| crystal | symmetry | system | experiment | functional | result |
|---|---|---|---|---|---|
| Heusler Co2FeGe | Fm-3m | - | saturation moment per atom = 1.43 μB (L2_1) | r2SCAN | net moment 1.5 μB per atom |
| Al3Si11C10N4 | P-4m2 | - | - | PBEsol | shear modulus 160 GPa; Young's modulus 386 GPa |
| LuCoC | P4<sub>2</sub>/mmc | - | - | r2SCAN | volume 14 Å³ per atom |
| NaLiSr<sub>4</sub>Co<sub>16</sub>Al<sub>12</sub>Si<sub>4</sub> | P4mm | - | - | r2SCAN | energy of formation -0.5 eV per atom |
| Ni<sub>9</sub>RuCu<sub>2</sub> | P-3m1 | hydrogen in an interstitial position (H<sub>i</sub>) | - | r2SCAN | volume that one added H atom takes up 2.1 Å³; change of the cell's net moment with one H atom added -0.63 μB |
| dry ice (CO<sub>2</sub>) | - | - | - | r2SCAN | energy of formation -1.4 eV per atom |
| Ba<sub>3</sub>SnO | P6<sub>3</sub>/mmc | - | - | r2SCAN+rVV10 | density 5.63 g/cm³; energy above competing phases 29 meV/atom; cohesive energy 4.24 eV/atom |
| AcAgO2 | R-3m | - | - | r2SCAN | volume 21 Å³ per atom |
| LiFe<sub>2</sub>Ir<sub>4</sub>Ga | P4/mmm | (001) surface plane | - | r2SCAN | work function 3.9 eV |
| AcCuSb<sub>2</sub> | I4/mmm | - | - | PBEsol | energy of formation -0.7 eV per atom |
| TiMoSb | I4/mmm | - | - | r2SCAN | shear modulus 50 GPa; Young's modulus 129 GPa |
| ZrTiO4 | P2/c | - | ZrTiO4 (alloy, Pbcn): formation enthalpy = -2024 kJ/mol (298 K, oxide-melt solution calorimetry) | r2SCAN | energy of formation -3.5 eV per atom |
| Sr<sub>7</sub>CuBi<sub>2</sub> | Cmc2<sub>1</sub> | - | - | r2SCAN+rVV10 | energy of formation -0.5 eV per atom |
| Li<sub>2</sub>GdSiN<sub>3</sub> | C2/m | - | - | r2SCAN | largest atomic moment 6.86 μB; magnetisation 0.00 T; lead of parallel spins over the best other order -2 meV per magnetic atom |
| Ca<sub>4</sub>Fe<sub>6</sub>Ni<sub>5</sub> | P-62m | - | - | r2SCAN | shear modulus 27 GPa; Young's modulus 72 GPa |
| ZnInAlSnN4 | P21 | - | - | G0W0@r2SCAN (with r2SCAN's spin-orbit coupling added) | computed least direct gap by G0W0 with spin-orbit coupling 2.22 eV; computed excess of the least direct gap over the band gap by G0W0 with spin-orbit coupling 0.00 eV |
| Mg<sub>3</sub>Cu<sub>2</sub> | P4<sub>2</sub>/mnm | - | - | r2SCAN | volume 17 Å³ per atom |
| Zr<sub>10</sub>Pb<sub>3</sub>B<sub>14</sub>Bi | P3m1 | - | - | r2SCAN | density 7.96 g/cm³; energy above competing phases 42 meV/atom; cohesive energy 6.35 eV/atom; states at Fermi level 0.21 per eV per atom |
| ordered BeTe<sub>0.25</sub>Se<sub>0.75</sub> | Pmn2<sub>1</sub> | start: r²SCAN | - | GW (G0W0@r2SCAN) | computed band gap 4.4 eV |
| Pd<sub>3</sub>Pb<sub>3</sub>Bi<sub>4</sub> | R-3 | - | - | r2SCAN+rVV10 | shear modulus 12 GPa; Young's modulus 34 GPa |
| Sc<sub>3</sub>Ti<sub>2</sub>B<sub>4</sub>N<sub>3</sub> | P6<sub>3</sub>mc | - | - | r2SCAN | volume 10 Å³ per atom |
| AgCd<sub>4</sub>Al(BF<sub>4</sub>)<sub>4</sub>F<sub>12</sub> | P-1 | - | - | r2SCAN+rVV10 | volume 12 Å³ per atom |
| KSi<sub>3</sub>P<sub>2</sub> | C2/m | - | - | r2SCAN+rVV10 | mean surface energy of the equilibrium shape 0.67 J/m²; share of the equilibrium shape on its main form of face 50 %; flatness of the equilibrium shape 2.08; elongation of the equilibrium shape 1.16; sphericity of the equilibrium shape 0.81; formation energy of a 5 nm particle -0.207 eV per atom |
| Na2LiBiO4 | P2/c | neutral O vacancy, O-rich | - | r2SCAN+rVV10 | defect formation energy 2.2 eV |
| ZrTaWC3 | C2/m | - | - | r2SCAN | volume 11 Å³ per atom |
| Ni<sub>2</sub>BiTe | P-6m2 | - | - | r2SCAN | volume 19 Å³ per atom |
| CaNiSi<sub>2</sub> | Cmcm | (100) surface plane, ISPIN = 1 | - | r2SCAN | work function 3.6 eV |
| Pt<sub>8</sub>GaAs | P4/m | - | - | r2SCAN+rVV10 | net moment 0.0 μB per atom |
| Nb<sub>2</sub>MoO<sub>8</sub> | P1 | - | - | HSE06 | energy of formation -2.4 eV per atom |
| NaSnP | P-3m1 | - | - | r2SCAN+rVV10 | shear modulus 23 GPa; Young's modulus 58 GPa |
| HgC<sub>8</sub>F<sub>15</sub> | P-1 | - | - | rev-vdW-DF2 | density 2.93 g/cm³; energy above competing phases 411 meV/atom |
| Ta4PtZn2 | Cmmm | (011) surface | - | r2SCAN | surface energy 2.4 J/m² |